Calculated properties

We ran r2SCAN meta-GGA on a tetragonal BaLa2Se4(100) slab [I-42d, #122] and found that its surface energy is 0.60 J/m².
We ran r²SCAN+U on a hexagonal nickel(II) dichromate(12-30) slab [P6_3/m, #176] and found that its surface energy is 0.37 J/m².
We ran GGA-PBEsol on Li2CuSb [F-43m] and found that its density is 5.43 g/cm³ and its energy above competing phases is 23 meV/atom.
When cubic LiMg4Cu4Ge4 [P-43m, #215] is calculated with r²SCAN+rVV10, the formation energy is -0.18 eV per atom.
When monoclinic HgZn4Si5As10 [C2, #5] is calculated with r²SCANh, the magnetic moment is 0.00 μB per atom.
We ran r²SCANh on MgZn7Se8 [F-43m] and found that its calculated band gap is 2.56 eV.
We ran phonons alone in r²SCAN, at 300 K on orthorhombic KCo2Al8Si [Cmmm, #65] and found that its mean free path of electrons at 300 K in r2SCAN is 29.8 nm.
We ran HSE06 hybrid DFT on rock-salt magnesium telluride and found that its electronic permittivity is 7.69, its lowest optical vibration at Γ is 143 cm⁻¹ and its highest vibration at Γ, with the longitudinal shift is 254 cm⁻¹.
When GdBO3 (P63/mmc) is measured, the volume is 12.60 Å³/atom (diffraction). We ran r2SCAN meta-GGA on rhombohedral gadolinium orthoborate [R-3c, #167] and found that its volume is 12.4 Å³ per atom.
When monoclinic Ti4GeSi3 [P2_1/m, #11] is calculated with r2SCAN meta-GGA, the magnetic moment is 0.00 μB per atom.
When hexagonal Ge4Mo3N9 [P-6m2, #187] is calculated with r2SCAN meta-GGA, the bulk modulus is 107 GPa.
When monoclinic NaPtSeS [C2/m, #12] is calculated with r²SCAN+rVV10, the shear modulus is 34 GPa and the Young's modulus is 81 GPa.
We ran r2SCAN meta-GGA on the (11-20) surface of MgZn4S5 [P3m1] and found that its ionization energy is 6.35 eV.
When HfSi2 (Cmcm) is measured, the volume is 16.23 Å³/atom (diffraction). When hexagonal hafnium disilicide [P6_222, #180] is calculated with r2SCAN meta-GGA, the volume is 16.0 Å³ per atom.
When trigonal InSnTaO6 [P312, #149] is calculated with r2SCAN meta-GGA, the shear modulus is 115 GPa and the Young's modulus is 294 GPa.
We ran HSE06 hybrid DFT on diamond-cubic Ge [Fd-3m] and found that its calculated least direct gap is 0.77 eV.